First-principles data

C₂₄H₂₃BrO₃ [P1, #1] was studied in r²SCAN+rVV10, where its V/N equals 10 Å3/atom.

Within r²SCAN, Nb₄RhPt₃ [C2/m, #12] is found to have a V/N of 16 Å3/atom.

Within r²SCAN, Ca₃Ag₂Ge₂ [Pbcm, #57] is found to have a V/N of 23 Å3/atom.

ScZn₅ [P6/mmm, #191] was studied in r²SCAN, where its V/N equals 16 Å3/atom.

Nb₂Co₂Pt [P4/mbm, #127] was studied in r²SCAN, where its V/N equals 14 Å3/atom.

Within r²SCAN+U, FrUI₆ [C2, #5] is found to have a V/N of 55 Å3/atom.

Within r²SCAN+U+rVV10, Cu2Br3F [C2/m] is found to have a V/N of 23 Å3/atom.

Within r²SCAN, Y₃Ag₂Zn₄ [C2/m, #12] is found to have a V/N of 21 Å3/atom.

Within r²SCAN+rVV10, C₁₈H₁₉BrO₂ [P2₁, #4] is found to have a V/N of 9 Å3/atom.

Within r²SCAN, BaCaAu₂In [I-4m2, #119] is found to have a V/N of 28 Å3/atom.

In experiments on NiSnF6 (R-3), the volume is 13.18 Å³/atom (diffraction). Within r²SCAN+U, NiSnF6 [C2/m] is found to have a V/N of 14 Å3/atom.

FrNbSe3 [P63mc] was studied in r²SCAN+rVV10, where its V/N equals 31 Å3/atom.

Within r²SCAN, Sc₆ZnTe₂ [P-62m, #189] is found to have a V/N of 22 Å3/atom.

Within r²SCAN, tau-boride V₂Co₂₁B₆ is found to have a V/N of 10 Å3/atom.

Within r²SCAN, Ca₃Pt₅Al₆ [Pmmn, #59] is found to have a V/N of 18 Å3/atom.

Within r²SCAN+U, BiFe₂PaO₈ [I-4m2, #119] is found to have a V/N of 13 Å3/atom.